First-principles data

Compound & Space group & Method & Atomic volume [A^3/atom] & measured \\
\hline
LiAlS$_{2}$ (lithium aluminum disulfide) & #166 & DFT-r2SCAN & 16 & - \\
TiVH$_{3}$ & #25 & DFT-r2SCAN & 8 & - \\
Co$_{4}$Cu$_{3}$Be$_{2}$Al$_{3}$ & #123 & DFT-r2SCAN & 11 & - \\
Ti$_{4}$RhPd & #65 & DFT-r2SCAN & 16 & - \\
LiRaCl$_{3}$ & #127 & r²SCAN+rVV10 & 24 & - \\
Al$_{2}$SeS$_{2}$ & #109 & HSE06+D3 & 23 & - \\
HfSeIBr & #62 & r²SCAN+rVV10 & 32 & - \\
WSb$_{2}$O$_{6}$ & #14 & r²SCAN+rVV10 & 14 & WSb2O6 (P-1): volume 14.04 Å³/atom (295 K, diffraction) \\
beta-antimony tetroxide & #15 & DFT-r2SCAN & 13 & volume 12.66 Å³/atom (diffraction) \\
LiCdVO$_{4}$ (lithium cadmium vanadate) & #7 & DFT-r2SCAN & 14 & - \\
NaAgO2 & Pnma & r²SCAN+rVV10 & 13 & - \\
Li$_{2}$ZrTeO$_{6}$ & #146 & DFT-r2SCAN & 11 & volume 10.70 Å³/atom (diffraction) \\
Mg3Si2O5(OH)4 & P31m & r²SCAN+rVV10 & 10 & volume 9.95 Å³/atom (diffraction) \\
LaTaON$_{2}$ (lanthanum tantalum oxynitride) & #24 & DFT-r2SCAN & 13 & - \\
SrTa$_{2}$O$_{6}$ (strontium metatantalate) & #123 & DFT-r2SCAN & 14 & SrTa2O6 (Pnma): volume 13.12 Å³/atom (diffraction) \\
ZrS$_{2}$ (zirconium disulfide) & #164 & HSE06+D3 & 21 & - \\
CsBa$_{2}$Nb$_{4}$N$_{8}$ & #139 & DFT-r2SCAN & 18 & - \\
rhombohedral chromium(III) selenide & - & r²SCAN+rVV10 & 20 & volume 19.49 Å³/atom (diffraction) \\
BaSiN$_{2}$ & #122 & DFT-r2SCAN & 14 & BaSiN2 (Cmce): volume 15.09 Å³/atom (150 K, diffraction) \\
Ta$_{8}$Ni$_{8}$GeSi$_{7}$ & #6 & DFT-r2SCAN & 14 & - \\
Si$_{2}$O(PO$_{4}$)$_{2}$ & #148 & DFT-r2SCAN & 13 & - \\
CoRuS$_{4}$ & #14 & DFT-r2SCAN & 15 & - \\
C15 YIr$_{2}$ & - & DFT-PBEsol & 18 & volume 17.75 Å³/atom (diffraction) \\
BiHg$_{2}$BeF$_{7}$ & #1 & DFT-r2SCAN & 15 & - \\